crystal  space group  system  functional  remark  result  measured
GaP  -  (110) film, about 10 Å thick  PBEsol  -  lattice parameter a 3.843 angstrom; b 5.435 angstrom; ⟨dNN⟩ 2.335 angstrom; geometric thickness (center to center of the outermost atoms) 8.105 angstrom  -
CoPtNi  P3m1  Ir dopant on a Pt site, sublattice concentration 1/9  PBE  -  lattice parameter a 2.651 angstrom; cell length c 6.313 angstrom; average bond length at the dopant site (12 nearest neighbors) 2.648 angstrom; relative change in volume per atom -0.347 %  -
Ga4Al2P5N  C2  Si dopant on an Al site, sublattice concentration 1/6  r2SCAN  -  lattice parameter a 5.312 angstrom; b 15.68 angstrom; cell length c 5.293 angstrom; average distance from the dopant site to its nearest neighbor 1.825 angstrom; relative change in volume per atom -0.211 %  -
Na3In2CoO6  C2/m  -  r2SCAN  -  lattice parameter a 5.427 angstrom; b 9.398 angstrom; cell length c 5.655 angstrom; volumetric mass density 5.511 g/cm^3; ⟨dNN⟩ 2.104 angstrom; β (conventional cell) 108.6 degrees  -
SrTiO3  P4mm  Sc substituting for Ti, 12.5% Sc  LDA  doubtful: the cells may differ in a second way, such as a distortion that only some of them made, so their differences needn't come from the stated change  lattice parameter a 3.873 angstrom; cell length c 3.890 angstrom; average bond length at the dopant site (6 nearest neighbors) 2.020 angstrom; relative change in volume per atom 1.612 %  -
BiSbSTe2  R3m  -  r2SCAN+D3(BJ)  -  lattice parameter a 4.203 angstrom; cell length c 30.16 angstrom  -
CdZn5O6  P3m1  P dopant on an O site (site 4 of 6), sublattice concentration 1/24  PBE  -  lattice parameter a 3.348 angstrom; cell length c 16.58 angstrom; average bond length at the dopant site (4 nearest neighbors) 2.262 angstrom; relative change in volume per atom 2.375 %  -
Al2NP  R3m  Si dopant on an Al site (4-fold site), sublattice concentration 1/26  PBE  -  lattice parameter a 3.476 angstrom; cell length c 17.44 angstrom; average distance from the dopant site to its nearest neighbor 1.807 angstrom; relative change in volume per atom -0.612 %  -
NiAl  R-3m  Fe dopant on a Ni site, in-plane biaxial strain of +1.6%, (0001) orientation (pseudocubic {111}), 1-in-16 substitution  PBE  -  lattice parameter a 2.775 angstrom; cell length c 11.65 angstrom; average bond length at the dopant site (12 nearest neighbors) 2.646 angstrom; relative change in volume per atom 0.196 %  -
HfSn3O8  Pmmm  Ga dopant on a Sn site (site 2 of 3), sublattice concentration 1/6  r2SCAN  -  lattice parameter a 3.179 angstrom; b 6.725 angstrom; cell length c 6.767 angstrom; average bond length at the dopant site (6 nearest neighbors) 2.012 angstrom; relative change in volume per atom -1.404 %  -
ZrSiC2  R3m  with +3.6% equibiaxial strain parallel to (0001) in the ordered crystal's frame  PBEsol  -  lattice parameter a 3.402 angstrom; cell length c 16.53 angstrom  -
m-HfO2  -  -  PBE  -  lattice parameter a 5.141 angstrom; b 5.190 angstrom; cell length c 5.325 angstrom; β (conventional cell) 99.69 degrees  a = 5.117, b = 5.175, c = 5.291 Å (on the paper's own axes)